| crystal | symmetry | case | theory | remark | result | expt. |
|---|---|---|---|---|---|---|
| rutile TiO2 | P42/mnm | - | GGA-PBEsol | - | lattice constant a 4.595 Å; lattice constant c 2.942 Å | a = 4.59, c = 2.96 Å (powder, X-ray diffraction) |
| cubic SrTiO3 | Pm-3m | P substituting for O, 1 in 24 | r²SCAN | - | net spin moment of the cell 1 μB; largest spin moment on one atom 0.330 μB | - |
| inverse perovskite Ba3PbO | Pm-3m | - | SCAN | doubtful: it includes the strain energy of another functional's geometry | energy of formation -1.6 eV/atom | - |
| rhombohedral LuScNi2Sb2 | R3m, no. 160 | neutral vacant Ni site (Va_{Ni}) (next to 3 Lu, 4 Sb and 1 Sc), supercell of 24 atoms | r²SCAN | - | mean outward shift of the defect site's first shell of neighbours -0.037 Å; largest shift of a host atom 0.141 Å | - |
| hexagonal BP | P-6m2, no. 187 | two-dimensional (2D) nanosheet, 2 layers thick | r²SCAN | doubtful | ionization energy 5.4 eV | - |
| W3Ge2Si4 | C2/m | (100) surface, 11.9 Å film | RPBE | - | work function 4.5 eV | - |
| fluorite-type CoSi2 | Fm-3m | (110) surface, 9.4 Å film | GGA-PBEsol | - | mean distance to the nearest neighbour 2.287 Å; distance between the film's outermost nuclei 7.526 Å; shortest distance between two atoms 2.284 Å | - |
| orthorhombic Y3BiO4S2 | Amm2, no. 38 | - | GGA-PBEsol | - | mean electron mass 1.05 m_e | - |
| orthorhombic LaPtInSi2 | Pmm2, no. 25 | - | GGA-PBE | - | density of states within about 0.4 eV of the Fermi level 0.343 states/eV per atom | - |
| Ag2S | Cmcm | I substituting for S, 1 in 8 | PW91 | doubtful: it includes the strain energy of another functional's geometry | substitution energy 1.1 eV | - |
| MgO | Fm-3m | - | r²SCAN | - | energy of formation -3.0 eV/atom | formation enthalpy -603 kJ/mol (from combustion enthalpy of the element) |
| Pd4Se7S | R3 | - | GGA-PBE | - | calculated band gap 0.0 eV | - |